{"formula": "skutterudite cobalt triphosphide", "case": "Ir dopant on a Co site, on 1 of 8 sublattice sites", "xc": "DFT (PBE)", "energy of substitution [eV]": -0.31}
{"formula": "TaAl₁₂", "case": "(001)-oriented slab, approximately 8 Å thick, with In on the outermost Al sites", "xc": "DFT (PBE)", "work function φ [eV]": 3.86}
{"formula": "tausonite (strontium titanate)", "case": "neutral antisite Ti on the Sr sublattice, 40-atom supercell, referenced to the pure elements", "xc": "DFT (PBE)", "remark": "doubtful: it includes the strain energy of another functional's geometry", "E_f [eV]": 4.73}
{"formula": "HfTi₂NbSi₈", "sg": "Pm, monoclinic", "case": "neutral missing Ti atom (site 1 of 2), 24-atom supercell, referenced to the pure elements", "xc": "DFT (PBEsol)", "E_f [eV]": 2.55}
{"formula": "alpha-quartz beryllium fluoride(0001) surface", "sg": "P3₁21, trigonal", "case": "t_film = 5.3 Å", "xc": "DFT (LDA)", "remark": "doubtful: it includes the strain energy of another functional's geometry", "surface energy per unit area [J/m2]": 1.34}
{"formula": "Sr₃Al₃Si₂TaO₁₄", "sg": "P321, trigonal", "case": "neutral missing O atom (next to 1 Al and 1 Ta), 46-atom simulation cell", "xc": "DFT (PBEsol)", "mean outward relaxation of the nearest neighbours around the defect [angstrom]": -0.081, "largest host-atom relaxation distance [angstrom]": 0.212}
{"formula": "Sn₂GeSe₆", "sg": "C2/m, monoclinic", "xc": "mBJ", "calculated largest Eg near the Fermi energy [eV]": 0.692, "calculated HOMO-LUMO gap [eV]": 0.692}
{"formula": "Sn3GeO8", "sg": "I-42m", "xc": "DFT (PBE)", "enthalpy of formation [eV/atom]": -1.50}
{"formula": "HfTiN₂(110) surface", "sg": "P4/mmm, tetragonal", "case": "t_film = 4.4 Å", "xc": "rev-vdW-DF2", "average DOS within approximately ±0.2 eV of the Fermi level [states/eV per atom]": 0.557}
{"formula": "α-germanium telluride(11-20) surface", "case": "t_film = 6.2 Å", "xc": "SevenNet-l3i5 (machine-learned potential)", "surface energy per unit area [J/m2]": 0.41}
{"formula": "Sr₄As₂O", "sg": "I4/mmm, tetragonal", "observed": "a = 4.831 Å", "xc": "DFT (PBEsol)", "cell length a [angstrom]": 4.805, "cell length c [angstrom]": 16.20}
{"formula": "Ti (titanium)", "case": "(001)-oriented slab, approximately 12 Å thick, with Fe on the outermost Ti sites", "xc": "DFT (PBE)", "average DOS within approximately ±0.2 eV of the Fermi level [states/eV per atom]": 1.747, "degree of spin polarisation around EF [%]": -50.81, "maximum atom-resolved spin moment [μB]": 2.421}